First-principles data

## Mg2In2S2Se3 in P-3m1, trigonal
LDA results
hole mass (harmonic mean over directions): 0.466 m_e

## CdZrAg in P6_3/mmc, hexagonal
r²SCAN results
density: 8.784 g/cm³
mean distance to the nearest neighbour: 2.830 Å
lattice constant a: 4.848 Å
lattice constant c: 5.786 Å
mean distance from the Cd site to its 11 nearest neighbours: 3.008 Å

## LiLuS2 in I4_1/amd, tetragonal
r²SCAN results
volume: 19.4 Å³/atom

## B3 BeTe
vdW-DF-cx results
energy of formation: -0.38 eV/atom

## La2GaCoO6 in R-3, rhombohedral, on the lattice of La2InGaO6
PBEsol+SOC results
density of states within about 0.2 eV of the Fermi level: 0.823 states/eV per atom
largest spin moment on one atom: 2.567 μB
largest orbital moment on one atom, in size: 0.203 μB

## KLiCdTe2 in I-4m2, tetragonal, on the lattice of KLiMgTe2
r²SCAN results
theoretical smallest direct gap: 1.892 eV

## Cd3ZnO4 in P-43m, -0.5% biaxial strain in the (110) plane
HISS results
theoretical band gap: 2.02 eV
lab value: unstrained Cd3ZnO4 (alloy, Fm-3m): optical gap = 2.8 eV

## YSc2Ga3N6 in P-3m1
r²SCAN results
volume: 10.9 Å³/atom

## Sr2AlNbO6 in Fm-3m, cubic, +0.5% biaxial strain in the (110) plane
GGA-PBEsol results
remark: without LO-TO splitting
top optical phonon: 831 cm-1

## CdInGaSe2Te2 in C2, monoclinic, at 4 GPa
GGA-PBEsol results
volume: 27.3 Å³/atom

## Ti2PtNiSi2 in Pmn2_1, orthorhombic
MACE-MPA-0 (machine-learned potential) results
energy of formation: -0.92 eV/atom

## CaSiF6 in Fm-3m, cubic
LDA results
energy of formation: -3.76 eV/atom
lab value: CaSiF6 (tetragonal): formation enthalpy = -2824 kJ/mol (298.15 K)

## Lu4SnN2S in P-6m2, hexagonal, on the lattice of Sc4SnN2S
r²SCAN results
density of states within about 0.2 eV of the Fermi level: 0.238 states/eV per atom

## LiCu2Rh3S6 in R-3, rhombohedral
SCAN results
remark: doubtful: it includes the strain energy of another functional's geometry
energy of mixing from LiRhS2 and CuRhS2 in the P-3m1 structure: 2.227 meV/atom

## ordered Cs0.5K0.5H in R3m, rhombohedral, on the lattice of CsRbH2
PBEsol+D4 results
lowest optical phonon at the zone centre (negative if imaginary): 52.78 cm⁻¹
mean electronic relative permittivity: 3.131
long-wavelength refractive index (mean over directions): 1.770
birefringence (extraordinary less ordinary index): 0.033

## CaHfIr in P4/nmm
GGA-PBEsol results
volume: 23.8 Å³/atom

## Ir in R-3m, rhombohedral
GGA-PBEsol results
lowest optical phonon at the zone centre (negative if imaginary): 102.9 cm⁻¹

## Rb4TeSeS4 in Cm, monoclinic
HSE results
volume: 32.9 Å³/atom

## 2H-WSe2 in P6_3/mmc, hexagonal, +3.6% shear strain between [11-20] and [1-100]
HSE06+D3 results
lowest optical phonon at the zone centre (negative if imaginary): 20.27 cm⁻¹

## PtAg3 in Pm-3m, cubic, +2% biaxial strain in the (111) plane, other dimensions held
HSE results
density of states within about 0.2 eV of the Fermi level: 0.244 states/eV per atom
mean Fermi velocity: 11.32 10⁵ m/s
energy relative to the unstrained cell: 10.72 meV/atom
mean in-plane stress, positive in tension: 4.860 GPa

## WRu2Ir in Ama2, orthorhombic
HSE results
density of states within about 0.2 eV of the Fermi level: 0.312 states/eV per atom

## D022 NbGa3, +0.8% uniaxial strain along [001]
r²SCAN results
volume: 15.8 Å³/atom
lab value: unstrained NbGa3 (I4/mmm): volume = 15.69 Å³/atom (diffraction)

## TiSi3C4 in P-4m2, tetragonal, at 16 GPa
PBEsol+DMFT results
theoretical band gap: 0.89 eV

## Sc2S2Te in Immm, orthorhombic
GGA-PBEsol results
remark: doubtful
static permittivity: 22.7